Formula  Space group  Case  experiment  Theory  Remark  Atomic volume [Å³/atom]
monoclinic ordered Hf0.5Ti0.5Te3  Pm  -  -  rVV10  -  29
monoclinic In2S3  C2/m  biaxially strained by +3% in the (001) plane  unstrained In2S3 (R-3c): volume 21.83 Å³/atom (diffraction)  DFT (r2SCAN)  -  24
hexagonal TaRuCo  P63/mmc  -  -  r²SCAN+rVV10  -  13
Na3HgF6  R3  at 4 GPa  -  PET-MAD-S 1.6 (machine-learned potential)  -  13
orthorhombic Si7C  Pmm2  -  -  DFT-PBEsol  -  17
monoclinic Ge6Se5Te  C2/m  -  -  BLYP  -  26
tetragonal RuAuZn2  P4/mmm  -  -  DFT-PBEsol  -  14
half-Heusler HfPdSn  F-43m  -  volume 20.83 Å³/atom (diffraction)  DFT (r2SCAN)  -  21
rhombohedral ordered Cd0.75Mg0.25S0.5Te0.5  R3m  -  -  DFT (r2SCAN)  -  30
CaCu2Sn  P4/mmm  -  -  DFT (LDA)  -  18
tetragonal MgHf2Rh  P4mm  external pressure of 6 GPa  -  CHGNet 0.3.0 (machine-learned potential)  -  18
orthorhombic Ca4NPTe  Cmcm  -  -  DFT (r2SCAN)  -  24
cubic Co3NiMn4  Im-3m  -  -  DFT (LDA)  -  11
monoclinic Re3S3Se2Te  Cm  -  -  HSE06+D3(BJ)  -  18
YCd2  P6/mmm  -  YCd2 (P-3m1): volume 24.09 Å³/atom (diffraction)  r²SCAN-L  -  24
PbTe  P63/mmc  -  PbTe (Fm-3m): volume 33.90 Å³/atom (diffraction)  MS0  -  34
YNb2Ge2  I4/mmm  -  -  PET-OMat-S (machine-learned potential)  -  20
Hf2TiS6  P-3m1  -  -  vdW-DF-cx  -  21
rhombohedral Ge  R-3m  -  Ge (Fd-3m): volume 22.64 Å³/atom (298 K, diffraction)  hybrid DFT (HSE06)  doubtful  19
tetragonal ordered In0.5Ga0.125Al0.375Sb  P-4m2  -  -  DFT-PBEsol  -  32
Sc2HfIr2  P-3m1  +2.25% uniaxial strain along [11-20]  -  hybrid DFT (HSE06)  -  20
orthorhombic GeSe  -  -  volume 22.91 Å³/atom (diffraction)  DFT (LDA)  doubtful: it relaxed to a cell whose proportions differ from the given one's by over 8%  21
rhombohedral LuIn3C6N12  R3  -  -  DFT (r2SCAN)  -  14
monoclinic Sn3HfO8  C2/m  -  -  DFT (r2SCAN)  -  12
triclinic ordered Cu2SnSTe1.5Se0.5  P1  -  -  hybrid DFT (HSE06)  -  25
orthorhombic Y2AlSi2  Immm  biaxially strained by +0.5% in the (001) plane  unstrained Y2AlSi2 (Immm): volume 20.17 Å³/atom (diffraction)  HISS  -  20
rhombohedral BeHg4SSe4  R3m  -  -  r²SCAN+SOC  -  26
tetragonal MgCu2SiSe4  I-42m  -  MgCu2SiSe4 (Pmn21): volume 21.98 Å³/atom (293 K, diffraction)  r²SCAN+rVV10  -  22
monoclinic MgSc2In  C2/m  -  -  DFT (r2SCAN)  -  22
Cu2CdSnSTe3  Cm  at 1.5 GPa  -  DFT (r2SCAN)  -  27
W2NbCN2  Imm2  -  -  DFT (r2SCAN)  -  11
CdIn2SiN4  I-42m  at 5 GPa  -  DFT-PBEsol  -  13